Calculated properties

Crystal	Space group	Case	Functional	Remark	Result	measured
Ag₅Au₂	C2/m, no. 12	-	r2SCAN	-	volume 17.3 Å³/atom	-
VTa₂B₄	Immm, no. 71	-	PET-OMAD-S (machine-learned potential)	-	VRH shear modulus G 201.2 GPa; VRH Young's modulus 482.5 GPa; Poisson's ratio (Voigt–Reuss–Hill average) 0.199; longitudinal acoustic velocity (polycrystalline average) 6.935 km s⁻¹; v_t (polycrystal) 4.250 km s⁻¹; Debye temperature from elastic constants 654.6 K	-
NbMoCN	R3m	-	PET-OMAD-S (machine-learned potential)	without LO-TO splitting	highest-frequency Γ mode without LO–TO splitting 696 1/cm	-
Si5CGe4	I-4m2	-	vdW-DF3-opt2	doubtful: it includes the strain energy of another functional's geometry	enthalpy of formation 0.20 eV atom⁻¹	-
Al₃InP₂Sb₂	Cm, no. 8	ε_biax = -2% in the (001) plane	LDA	-	computed E_g 0.63 eV	-
half-Heusler NiTiSb	-	-	r2SCAN	-	calculated density 7.345 g/cm3; ⟨d_NN⟩ 2.559 Å; lattice parameter a 5.911 Å; average Ti-site bond length (4 nearest neighbors) 2.559 Å	a = 5.872 Å (diffraction)
CdAgCa₂	P4/mmm, no. 123	-	PET-OMat-S (machine-learned potential)	without LO-TO splitting	highest-frequency Γ mode without LO–TO splitting 181 1/cm	-
disodium tellurate	I4/mmm, no. 139	-	LAK	-	computed smallest valence-to-conduction band gap at the same k-point 3.004 eV	-
ZrNiCuSi2	I-4m2	+2.4% uniaxial strain along [100], other dimensions held	PBEsol	-	frequency of the lowest Γ-point optical mode (negative values denote imaginary frequencies) 152.1 1/cm	-
CuPd₄Si₃	P4/mmm, no. 123	-	r2SCAN	-	enthalpy of formation -0.27 eV atom⁻¹	-
GaRuZr	P6̄2m, no. 189	-	WC	-	enthalpy of formation -0.65 eV atom⁻¹	-
NbWGe₂Si₂	Cm, no. 8	-	PBEsol	-	density of states N(E) averaged over approximately E_F ± 0.2 eV 0.271 states/eV per atom; VRH shear modulus G 150.8 GPa; VRH Young's modulus 357.0 GPa; isotropically averaged Drude plasma energy 4.116 eV; directionally averaged resistivity–mean free path product 17.86 10⁻¹⁶ Ω m²; Poisson's ratio (Voigt–Reuss–Hill average) 0.184	-
Pt2Mo-type Ni₂V	-	ε_biax = +1.6% in the (010) plane	MACE-MPA-0 (machine-learned potential)	-	elastic strain energy 3.305 meV/atom; ⟨σ_∥⟩ (tension positive) 2.668 GPa	-
Ag₂SI₄	I4/m, no. 87	-	MACE-MPA-0 (machine-learned potential)	doubtful: it relaxed to a cell whose proportions differ from the given one's by over 8%; without LO-TO splitting	highest-frequency Γ mode without LO–TO splitting 181 1/cm	-
MgNaN	Ama2	-	PET-MAD-S 1.6 (machine-learned potential)	-	frequency of the lowest Γ-point optical mode (negative values denote imaginary frequencies) -107.6 1/cm	-
InY₂S	R3̄m, no. 166	-	SOGGA	-	enthalpy of formation -1.31 eV atom⁻¹	-
GaMg₂PN₄	Pmn2₁, no. 31	ε_biax = -1.6% in the (001) plane	PBEsol	-	computed E_g 2.72 eV	-
TiSr₆O₈	Fm3̄m, no. 225	-	PBEsol	-	CBM effective mass 1.07 m₀	-
GaGeP	P3m1	+4.5% shear strain between [0001] and [11-20]	Hartree-Fock+SOC	-	computed smallest valence-to-conduction band gap at the same k-point 6.888 eV	-
MoTaC₂	P6̄, no. 174	-	HISS	-	density of states N(E) averaged over approximately E_F ± 0.4 eV 0.269 states/eV per atom	-
germanium monoselenide	Pmmn, no. 59	-	rMS-RPBEl	-	computed E_g 0.31 eV	GeSe (orthorhombic): band gap = 1.2 eV (approximate value)
GaIn₄P₄Sb	Imm2, no. 44	under 1.5 GPa	PET-MAD-S 1.6 (machine-learned potential)	without LO-TO splitting	highest-frequency Γ mode without LO–TO splitting 344 1/cm	-
orthorhombic lanthanum yttrium oxide	Pnma, no. 62	under 3 GPa	HSE06	-	computed E_g 6.35 eV	-
Hg₂Li₂RbCsS₄	Cmm2, no. 35	-	HSE06	doubtful: it includes the strain energy of another functional's geometry	enthalpy of formation -0.95 eV atom⁻¹	-